Q: What does DFT-PBE give for Na$_{2}$GeO$_{3}$ (Cmc2$_{1}$) (biaxially strained by +0.75% in the (001) plane)?
A: The directional harmonic mean hole mass ⟨1/m$_{h}$*⟩⁻¹ is 3.395 m0, the E(ε) − E(0) is 0.435 meV/atom and the ⟨σ$_{∥}$⟩ (tension positive) is 0.790 GPa.

Task: estimate the optB88-vdW result for inverse perovskite La$_{3}$InN (biaxially strained by -3% in the (001) plane).
Answer: near-Fermi-level density of states (DOS, window half-width ≈ 0.2 eV) 0.481 states/eV per atom, E(ε) − E(0) 24.54 meV/atom and ⟨σ$_{∥}$⟩ (tension positive) -5.069 GPa

Task: estimate the DFT-PBE result for simple cubic Ge (Pm-3m).
Answer: incompressibility 68 GPa
When Ge (phase not stated) is measured, the bulk modulus is 76.5 GPa (single crystal, 77.2 K, from single-crystal elastic constants).

Task: estimate the DFT-PBEsol result for hexagonal close-packed Ti.
Answer: mean atomic volume 16.7 A^3/atom
When it is measured, the volume is 17.66 Å³/atom (diffraction).

Q: What does SCAN give for Ba$_{2}$HfPbO$_{6}$ (P4/mmm)?
A: The computed smallest direct gap is 1.101 eV.

Q: What does PET-OMat-S (machine-learned potential) give for zinc-blende CdSe (F$\bar{4}$3m) (biaxially strained by +1.5% in the (111) plane)?
A: The E(ε) − E(0) is 3.359 meV/atom and the ⟨σ$_{∥}$⟩ (tension positive) is 1.174 GPa.

Q: What does vdW-DF-cx give for ordered Zr$_{0.5}$Ti$_{0.5}$N (P4/mmm)?
A: The near-Fermi-level density of states (DOS, window half-width ≈ 0.2 eV) is 0.410 states/eV per atom and the average Fermi velocity is 7.415 10⁵ m/s.

Task: estimate the DFT-PBEsol result for breithauptite (NiSb) (P63/mmc) (+2% uniaxial strain along [0001]) (remark: without LO-TO splitting).
Answer: highest Γ-point phonon frequency 242 1/cm

Task: estimate the MACE-MPA-0 (machine-learned potential) result for ZrTi3N4 (R-3m) (+1.6% biaxial strain in the (0001) plane).
Answer: E(ε) − E(0) 7.119 meV/atom and ⟨σ$_{∥}$⟩ (tension positive) 6.857 GPa

Task: estimate the DFT-PBEsol result for Sr$_{2}$HfPbO$_{6}$ (Pmm2).
Answer: directional harmonic mean hole mass ⟨1/m$_{h}$*⟩⁻¹ 1.374 m0

Task: estimate the DFT-PBEsol result for Y$_{3}$ScO$_{6}$ (Cmc2$_{1}$).
Answer: E$_{f}$ -3.64 eV atom⁻¹

Q: What does DFT-PBE give for PrCr$_{9}$Ge$_{4}$ (I4/mcm)?
A: The mean atomic volume is 14.3 A^3/atom.

Q: What does DFT-HSE06 give for cubic HfV$_{2}$O$_{7}$ (Pa$\bar{3}$) (biaxially strained by +0.8% in the (111) plane)?
A: The computed smallest direct gap is 4.062 eV.

Q: What does PET-OMat-S (machine-learned potential) give for PrRh3C2 (P6/mmm, #191)?
A: The c$_{44}$ is 81.26 GPa.

Task: estimate the DFT-r2SCAN result for ordered Sn$_{0.5}$Ge$_{0.5}$C$_{2}$ (P3m1).
Answer: E$_{f}$ 1.13 eV atom⁻¹

Q: What does DFT-PBE give for ScBSe$_{3}$ (I$\bar{4}$m2)?
A: The cell length a is 3.624 Å, the unit cell dimension c is 15.71 Å, the density is 4.710 g cm⁻³, the mean distance to the closest neighbouring atom is 2.323 Å, the d$_{min}$(B–first shell) is 2.163 Å and the first-shell B bond distance (max.) is 2.163 Å.

Task: estimate the PBE0@PBE result for Y$_{3}$AlO$_{6}$ (Cm) (under 4 GPa pressure).
Answer: computed electronic band gap 6.34 eV

Task: estimate the DFT-PBE result for TlGeI$_{3}$ (P2$_{1}$/m).
Answer: directional harmonic mean hole mass ⟨1/m$_{h}$*⟩⁻¹ 1.042 m0

Task: estimate the PBE+D3(BJ) result for ZrCl$_{4}$ (P2/c).
Answer: computed electronic band gap 3.59 eV

Task: estimate the PW91 result for SiC (P6$_{3}$/mmc).
Answer: near-Fermi-level density of states (DOS, window half-width ≈ 0.2 eV) 0.114 states/eV per atom

Task: estimate the DFT-r2SCAN result for Li$_{2}$AuSn (F$\bar{4}$3m) (under 5 GPa pressure) (remark: doubtful).
Answer: wavenumber of the lowest-lying optical phonon at the Brillouin zone centre (negative if imaginary) 131.9 1/cm

Q: What does DFT (LDA) give for Ta$_{2}$CrSi$_{6}$ (C222)?
A: The near-Fermi-level density of states (DOS, window half-width ≈ 0.2 eV) is 0.399 states/eV per atom.

Q: What does DFT-PBEsol give for AlGa3SbP3 (R3m) (on the lattice of AlGa3AsP3)?
A: The computed smallest direct gap is 0.394 eV.

Q: What does DFT-PBE give for CuZnO$_{2}$ (P3m1)?
A: The density is 5.521 g cm⁻³, the mean distance to the closest neighbouring atom is 1.970 Å, the cell length a is 3.236 Å, the unit cell dimension c is 5.336 Å and the avg. NN distance at the Cu site (4 neighbors) is 1.987 Å.